{"compound": "VSe3", "space_group": "P21/m", "method": "r²SCAN+rVV10", "calculated bandgap [eV]": 0.26}
{"compound": "Cs3 Mn1 O4", "space_group": "Imm2", "method": "DFT-HSE06", "calculated bandgap [eV]": 3.77}
{"compound": "F6 In1 Rb2 Tl1", "space_group": "R-3", "method": "DFT-HSE06", "calculated bandgap [eV]": 5.47}
{"compound": "Ac2 Ce1 O6 Y1", "space_group": "P2_1/c", "method": "r²SCAN+U", "calculated bandgap [eV]": 1.63}
{"compound": "NaB6C6N12H30I", "space_group": "R-3", "method": "DFT-HSE06", "calculated bandgap [eV]": 5.35}
{"compound": "Ni1 Si3 Y1", "space_group": "I4mm", "observed": "Ni1 Si3 Y1 (Cmmm): band gap 0 eV (a metal, no gap)", "method": "DFT-r2SCAN", "calculated bandgap [eV]": 0.00}
{"compound": "Ge1 K2 Se3", "space_group": "P-1", "method": "DFT-HSE06", "calculated bandgap [eV]": 2.67}
{"compound": "MgAl2B28", "space_group": "P1", "method": "DFT-HSE06", "calculated bandgap [eV]": 1.38}
{"compound": "C2H8INS", "space_group": "P2_1/c", "method": "r²SCAN+rVV10", "calculated bandgap [eV]": 4.43}
{"compound": "F5 Pd2 Rb1", "space_group": "Imma", "method": "DFT-HSE06", "calculated bandgap [eV]": 2.57}
{"compound": "Cl6 Cr1 Ti1 Tl1", "space_group": "C2/c", "method": "r²SCAN+U+rVV10", "calculated bandgap [eV]": 1.11}
{"compound": "Y6PdTe5", "space_group": "C2/m", "method": "DFT-HSE06", "calculated bandgap [eV]": 0.00}
{"compound": "Na3Cr3TiS8", "space_group": "R-3m", "method": "DFT-HSE06", "calculated bandgap [eV]": 1.78}
{"compound": "Fe1 Mg1 Nd2 O6", "space_group": "P2_1/c", "method": "DFT-HSE06", "remark": "4f levels left out", "calculated bandgap [eV]": 1.98}
{"compound": "K3 Pa1 Pu2 Te6", "space_group": "C2/m", "method": "DFT-HSE06", "calculated bandgap [eV]": 0.43}
{"compound": "Au2 Ca1 Sn2", "space_group": "P4/nmm", "method": "DFT-r2SCAN", "calculated bandgap [eV]": 0.00}